First-principles data

[MACE-MPA-0 (machine-learned potential)] orthorhombic Al2TiMg5 (C222, no. 21): volume = 20 Å³/atom
[GGA-PBEsol] orthorhombic AuHf (Pmma, no. 51): volume = 19 Å³/atom
[PET-OMat-S (machine-learned potential)] tetragonal In3Co2Ni (P4/mmm, no. 123): volume = 15 Å³/atom
[r2SCAN+D3(BJ)] monoclinic GeBiTe2Se (C2, no. 5): volume = 32 Å³/atom
[r2SCAN+rVV10] Pt2Si2S3O3 (Cm): volume = 16 Å³/atom
[N12] orthorhombic Cu4K4SeS3 (Imm2, no. 44), under biaxial strain of -2.4% in the (010) plane: volume = 21 Å³/atom
[PET-OMat-S (machine-learned potential)] orthorhombic Cr2MnMo3V6 (Cmmm, no. 65), ε_[010] = +2.4%, uniaxial: volume = 13 Å³/atom
[GGA-PBEsol] monoclinic Mg2CaPAs (Cm, no. 8): volume = 22 Å³/atom
[TM] trigonal ordered AlP0.5Sb0.5 (P3m1, no. 156), ε_[11-20] = +1.5%, uniaxial: volume = 24 Å³/atom
[rev-vdW-DF2] rhombohedral BaCO3 (R3m, no. 160), under biaxial strain of +1% in the (0001) plane: volume = 15 Å³/atom; vs experimental value: unstrained BaCO3 (Pnma): volume = 15.19 Å³/atom (diffraction)
[HISS] Ga7As4Sb3 (R3m): volume = 25 Å³/atom
[GGA-PBEsol] triclinic Hg2Mg4Te3S3 (P1, no. 1): volume = 28 Å³/atom